Simulation summary

crystal; symmetry; system; method; remark; net magnetization [μB/atom]; measured
monoclinic SnNiCu₂O₄; P2/m; -; PBEsol+U; -; 0.25; -
tetragonal CrTiN₂; P4/mmm; -; AM05; -; 0.62; -
CoRh2Zn; P4/mmm; -; PBEsol; -; 0.76; -
tetragonal SRO; I4/mcm; ε_biax = +1% in the (110) plane; TASK; -; 0.43; unstrained SrRuO3 (perovskite): saturation moment per atom = 0.32 μB (approximate, ground state)
Fe5CoTe6; R-3; -; r2SCAN; -; 1.35; -
Ba2RuCdO6; C2/m; -; HSE06; doubtful: the cell isn't fully relaxed; 0.20; -
Mg2Co3Ga; R-3m; -1% biaxial strain in the (0001) plane; r2SCAN; -; 0.70; -
LaTi3; Cmmm; on the lattice of LaSc3; PBEsol; -; 0.08; -
MnTa2O6; C2/m; -; PBEsol+SOC; -; 0.56; -
tetragonal NiCoAg₁₀; I4/mmm; -; r2SCAN; -; 0.18; -
trigonal CoCa₂O₃; P3̄m1; -; optB88-vdW; -; 0.50; -
orthorhombic IrCoTi₂Zr₂Si₄; C222; -; LDA; -; 0.04; -
rhombohedral MoCdF₆; R3̄; lattice fixed to that of ZnMoF₆; r2SCAN; -; 0.25; -
tetragonal UNI; P4/nmm; -; rVV10+SOC; -; 0.57; -
spinel CuGa2O4; Fd-3m; -; r2SCAN+D3(BJ); -; 0.14; -
tetragonal CuRb₂F₅; P4/mmm; -; PBEsol+D3(BJ); not the ground state; 0.13; -
monoclinic FeC₂N₂S₂; C2/m; under uniaxial strain of +0.75% in the [100] direction; HISS; not the ground state; 0.57; -
monoclinic Sn₂VSe₄Te₂; C2/m; lattice fixed to that of VPt₂Se₄Te₂; LDA; -; 0.07; -
hexagonal Gd2O3; P-3m1; +3.38% shear strain between [1-100] and [0001]; r2SCAN; -; 2.80; -
tetragonal Ga₂Ir₂Gd; I4/mmm; -; PBEsol+U+SOC; -; 1.43; -
orthorhombic CuPdCo; Imm2; -; WC; -; 0.70; -
L12 CrPt3; Pm-3m; -; HSE06; -; 0.78; net moment = 0.63 μB/atom (from the magnetisation, on an annealed alloy)
NaAgFeBr4; P2/m; -; optB88-vdW; -; 0.57; -
trigonal RuLiF₆; P312; -; GAM; -; 0.38; -
hexagonal AuCoSr₂P₂; P6̄m2; -; WC; doubtful; 0.19; -
Ni3Cu; I4/mmm; -; HSE06; -; 0.58; -
tetragonal Hg₃MnSe₄; P4̄2m; -; LDA; -; 0.00; -
V3O4; I4/mmm; on the lattice of Ti3O4; HSE06; doubtful; 0.39; -
orthorhombic iron orthoniobate (FeNbO₄); F222; -; SOGGA11-X; -; 0.00; -
tetragonal ordered Sc₂Hf₀.₅Ti₀.₅In₃; I4/mmm; ε_biax = +2.25% in the (001) plane; LDA+SOC; -; 0.00; -
tetragonal Ni₂PtCoFe₂; P4mm; ε_biax = -2.4% in the (110) plane, all other strains zero; r2SCAN; -; 1.56; -
LiMgPdSn-type CoFeVSi; -; -; TASK; doubtful; 0.48; CoFeVSi (alloy, Fm-3m): saturation moment per atom = 0.525 μB (film, 10 K, saturation magnetisation)